Computed values

When Fe3Co2Ni7 [C2, no. 5] (+2% biaxial strain parallel to (001)) is calculated with MEAM (force field), the volume is 11.5 Å³ per atom.
We ran SCAN on Hf2V3Co [R-3m, no. 166] (P = 15 GPa) and found that its computed band gap is 0.00 eV.
When Pd6AlBi [Amm2, no. 38] is calculated with r2SCAN, the density is 11.45 g/cm³, the mean distance to the nearest neighbour is 2.725 Å, the lattice constant a is 7.892 Å, the lattice constant b is 5.662 Å, the lattice constant c is 17.02 Å and the mean distance from the Bi site to its 12 nearest neighbours is 2.872 Å.
We ran HSE06+D3 on C17H22B10 [P-1] (at 2 GPa) and found that its lattice constant a is 6.499 Å, its lattice constant b is 11.37 Å, its lattice constant c is 12.05 Å, its density is 1.391 g/cm³, its mean distance to the nearest neighbour is 1.162 Å and its shortest distance from B to its first shell of neighbours is 1.172 Å. Experimentally, C17H22B10 (P-1) has a = 6.971, b = 11.76, c = 12.98 Å (single crystal, 293 K, single-crystal X-ray diffraction, on the paper's own axes).